Crystal, Space group, Case, Method, Result, experiment
rutile (TiO2), -, -, PBE+D3, G (polycrystalline average) 109 GPa; E (polycrystalline average) 281 GPa; isotropic Poisson's ratio 0.288; C11 268 GPa; C12 191 GPa; C13 155 GPa, "shear modulus 111 GPa (rutile), Young's modulus 283 GPa (rutile, ceramic), Poisson's ratio 0.29 (rutile), C11 268 GPa (single crystal, 300 K), C12 176 GPa (rutile, single crystal, 293 K), C13 147 GPa (single crystal, 300 K)"
karrooite (MgTi2O5), Cmcm, -, revPBE+D3, bulk modulus 165 GPa, "bulk modulus 158 GPa (karrooite (pseudobrookite type), disordered cations, K' fixed at 4, high-pressure X-ray diffraction)"
NdTe2, P4/nmm, -, r²SCAN+rVV10, lattice parameter along the a axis 4.498 Å; c 9.087 Å, "a = 4.413, c = 9.026 Å (diffraction)"
marcasite-type OsP2, Pnnm, -, optB88-vdW, calculated band-gap energy 0.74 eV, "band gap 1.2 eV (powder, 300 K, optical reflectance)"
rhombohedral Sb, R-3m, -, rVV10, atomic volume 33.0 A^3/atom, "volume 30.21 Å³/atom (299 K, diffraction)"
rhombohedral B4C, -, -, BEEF-vdW, E_form -0.04 eV atom⁻¹, formation enthalpy -71.55 kJ/mol (298 K)
PtAs2, Pa-3, -, BEEF-vdW, C33 262 GPa; C44 61.4 GPa; C66 61.4 GPa, -
matlockite-type PbBrF, -, -, MS2, calculated Eg^dir 2.76 eV, -
Cr5B3, I4/mcm, -, r²SCAN, binding energy per atom relative to free atoms 4.76 eV atom⁻¹, -
pyrophanite (MnTiO3), R-3, -, B3LYP, lattice parameter along the a axis 5.157 Å; c 14.444 Å, "a = 5.155, c = 14.18 Å (pyrophanite, ilmenite type, 298 K, X-ray diffraction)"
NaSmP2S6, P21/c, -, revTPSS, E_form -0.99 eV atom⁻¹, -
cattierite (CoS2), -, -, r²SCAN, lattice parameter along the a axis 5.533 Å, a = 5.535 Å
CoGa3, P42/mnm, -, r²SCAN0, lattice parameter along the a axis 6.198 Å; c 6.441 Å, "a = 6.23, c = 6.431 Å (tetragonal)"
Ru2Ge3, P-4c2, -, GGA-PBEsol, atomic volume 15.1 A^3/atom, volume 14.76 Å³/atom (diffraction)
half-Heusler LiCdP, F-43m, -, r²SCAN, lattice parameter along the a axis 6.089 Å, a = 6.089 Å (powder X-ray diffraction)
double perovskite Ba2CoWO6, -, -, PBE+D3, atomic volume 13.3 A^3/atom, volume 13.30 Å³/atom (diffraction)
A15 Mo3Ga, -, -, r²SCAN+D3, atomic volume 14.9 A^3/atom, "volume 15.05 Å³/atom (35 K, diffraction)"
La2Zr2O7, Fd-3m, -, r²SCAN+rVV10, binding energy per atom relative to free atoms 7.52 eV atom⁻¹, -
diopside (CaMgSi2O6), C2/c, -, PBE0, optical dielectric constant 2.77, -
iridarsenite (IrAs2), P21/c, -, r²SCAN, atomic volume 17.6 A^3/atom, volume 17.34 Å³/atom (diffraction)
rock-salt BaS, Fm-3m, -, HSEsol, lattice parameter along the a axis 6.345 Å, a = 6.38 Å (cF8)
brucite Mg(OH)2, P-3m1, -, GGA-PBEsol, optical dielectric constant 2.73, "electronic permittivity 2.5 (brucite, single crystal, along c, square of measured refractive index)"
Ag2Nb(S2)(P2S6), Pnma, -, r²SCAN, lattice parameter along the a axis 12.385 Å; b-axis lattice constant 26.625 Å; c 6.814 Å, "a = 12.219, b = 26.372, c = 6.752 Å (diffraction, on the paper's own axes)"
LaSbS2Br2, P21/c, geometry from r2SCAN plus rVV10 nonlocal correlation, DD-r²SCANH with spin-orbit coupling, calculated Eg^dir 3.47 eV, -